First-principles data

Calculations on Ba2 Br6 K1 Na1 (R3) (-1.5% (0001) biaxial strain) with DFT (LDA) yield a computed Eg of 4.22 eV.

Calculations on Ni1 O2 Pd1 (R3̄m) (+1% (0001) biaxial strain) with MACE-MPA-0 (machine-learned potential) yield a cell volume per atom of 11.6 Å3/atom.

With r2SCAN+D3(BJ), we obtain for IBr (P21/c) (at 1 GPa) (remark: doubtful: it relaxed to a cell whose proportions differ from the given one's by over 8%) a lowest ω_opt(Γ) (< 0 if imaginary) of 19.99 cm⁻¹.

With DFT (r2SCAN), we obtain for Ru4Cu3NiP4 (P-43m) (remark: without LO-TO splitting) a top zone-centre optical mode of 422 cm⁻¹.

With WC, we obtain for Ca1 Ga1 Zn3 (I4mm) an electronic density of states near the Fermi level (within about 0.2 eV) of 0.380 states/eV per atom.

With DFT (LDA), we obtain for hafnium germanate (HfGeO₄) (Pmmm) a cell volume per atom of 10.9 Å3/atom. In the lab, HfGeO4 (I41/a) shows a volume of 10.34 Å³/atom (diffraction).

Calculations on Al1 N7 Sc6 (Immm) (-0.8% (001) biaxial strain) with DFT (PBEsol) yield a cell volume per atom of 10.6 Å3/atom.

Calculations on Au3AlGa2Se6 (C2/m) with PET-OMat-S (machine-learned potential) yield a heat of formation of -0.36 eV atom⁻¹.